Computed values

HSE06 predicts that NaScGe₂O₆ pyroxene has a lattice thermal conductivity κa at room temperature (Boltzmann transport, HSE06 hybrid functional) of 2.53 W/(m·K), a b-axis lattice thermal conductivity at room temperature (HSE06, phonon BTE) of 2.79 W/(m·K), a component of the lattice thermal conductivity tensor along c at room temperature (DFT-HSE06, BTE) of 4.21 W/(m·K), a phonon MFP at 50% of cumulative κL at room temperature from the HSE06 Boltzmann transport equation of 16.6 nm, an average isotopically pure lattice thermal conductivity at room temperature (BTE, HSE06) of 3.16 W/(m·K) and a 4ph share of the total scattering rate of heat-carrying phonons at room temperature (HSE06 phonon BTE) of 18.0 %.

HSE06 predicts that Ca₂InSbN₄ in Pmn2₁, orthorhombic has a lattice thermal conductivity κa at room temperature (Boltzmann transport, HSE06 hybrid functional) of 23.37 W/(m·K), a b-axis lattice thermal conductivity at room temperature (HSE06, phonon BTE) of 12.64 W/(m·K), a component of the lattice thermal conductivity tensor along c at room temperature (DFT-HSE06, BTE) of 19.61 W/(m·K), a phonon MFP at 50% of cumulative κL at room temperature from the HSE06 Boltzmann transport equation of 93.2 nm, an average isotopically pure lattice thermal conductivity at room temperature (BTE, HSE06) of 18.77 W/(m·K) and a 4ph share of the total scattering rate of heat-carrying phonons at room temperature (HSE06 phonon BTE) of 4.2 %.

HSE06 predicts that Mg₂InSbN₄ in Pmn2₁, orthorhombic has a lattice thermal conductivity κa at room temperature (Boltzmann transport, HSE06 hybrid functional) of 62.60 W/(m·K), a b-axis lattice thermal conductivity at room temperature (HSE06, phonon BTE) of 39.13 W/(m·K), a component of the lattice thermal conductivity tensor along c at room temperature (DFT-HSE06, BTE) of 49.85 W/(m·K), a phonon MFP at 50% of cumulative κL at room temperature from the HSE06 Boltzmann transport equation of 301.7 nm, an average isotopically pure lattice thermal conductivity at room temperature (BTE, HSE06) of 51.85 W/(m·K) and a 4ph share of the total scattering rate of heat-carrying phonons at room temperature (HSE06 phonon BTE) of 3.1 %.

HSE06 predicts that Nd₂Si₂O₇ in C2/m, monoclinic has a lattice thermal conductivity κa at room temperature (Boltzmann transport, HSE06 hybrid functional) of 8.12 W/(m·K), a b-axis lattice thermal conductivity at room temperature (HSE06, phonon BTE) of 4.04 W/(m·K), a component of the lattice thermal conductivity tensor along c at room temperature (DFT-HSE06, BTE) of 5.80 W/(m·K), a phonon MFP at 50% of cumulative κL at room temperature from the HSE06 Boltzmann transport equation of 21.8 nm, an average isotopically pure lattice thermal conductivity at room temperature (BTE, HSE06) of 6.03 W/(m·K) and a 4ph share of the total scattering rate of heat-carrying phonons at room temperature (HSE06 phonon BTE) of 14.4 %. As measured, Nd2Si2O7 (P41) has a thermal conductivity of 1.2 W/(m K) (polycrystal, 295 K, steady-state thermoreflectance).

HSE06 predicts that Ag2CdO4 in I41/amd has a lattice thermal conductivity κa at room temperature (Boltzmann transport, HSE06 hybrid functional) of 22.63 W/(m·K), a b-axis lattice thermal conductivity at room temperature (HSE06, phonon BTE) of 22.63 W/(m·K), a component of the lattice thermal conductivity tensor along c at room temperature (DFT-HSE06, BTE) of 2.52 W/(m·K), a phonon MFP at 50% of cumulative κL at room temperature from the HSE06 Boltzmann transport equation of 41.2 nm, an average isotopically pure lattice thermal conductivity at room temperature (BTE, HSE06) of 16.19 W/(m·K) and a 4ph share of the total scattering rate of heat-carrying phonons at room temperature (HSE06 phonon BTE) of 9.5 %.

HSE06 gives ZnInAsTe in R3m a lattice thermal conductivity κa at room temperature (Boltzmann transport, HSE06 hybrid functional) of 13.29 W/(m·K), a b-axis lattice thermal conductivity at room temperature (HSE06, phonon BTE) of 13.29 W/(m·K), a component of the lattice thermal conductivity tensor along c at room temperature (DFT-HSE06, BTE) of 10.90 W/(m·K), a phonon MFP at 50% of cumulative κL at room temperature from the HSE06 Boltzmann transport equation of 226.8 nm, an average isotopically pure lattice thermal conductivity at room temperature (BTE, HSE06) of 12.70 W/(m·K) and a 4ph share of the total scattering rate of heat-carrying phonons at room temperature (HSE06 phonon BTE) of 12.5 %.

HSE06 predicts that BaSrTa2O7 in Immm has a lattice thermal conductivity κa at room temperature (Boltzmann transport, HSE06 hybrid functional) of 5.65 W/(m·K), a b-axis lattice thermal conductivity at room temperature (HSE06, phonon BTE) of 4.52 W/(m·K), a component of the lattice thermal conductivity tensor along c at room temperature (DFT-HSE06, BTE) of 1.83 W/(m·K), a phonon MFP at 50% of cumulative κL at room temperature from the HSE06 Boltzmann transport equation of 10.8 nm, an average isotopically pure lattice thermal conductivity at room temperature (BTE, HSE06) of 4.01 W/(m·K) and a 4ph share of the total scattering rate of heat-carrying phonons at room temperature (HSE06 phonon BTE) of 8.1 %.

HSE06 gives Li2CdSnS4 in I-4 a lattice thermal conductivity κa at room temperature (Boltzmann transport, HSE06 hybrid functional) of 5.35 W/(m·K), a b-axis lattice thermal conductivity at room temperature (HSE06, phonon BTE) of 5.35 W/(m·K), a component of the lattice thermal conductivity tensor along c at room temperature (DFT-HSE06, BTE) of 6.79 W/(m·K), a phonon MFP at 50% of cumulative κL at room temperature from the HSE06 Boltzmann transport equation of 92.0 nm, an average isotopically pure lattice thermal conductivity at room temperature (BTE, HSE06) of 6.01 W/(m·K) and a 4ph share of the total scattering rate of heat-carrying phonons at room temperature (HSE06 phonon BTE) of 12.3 %.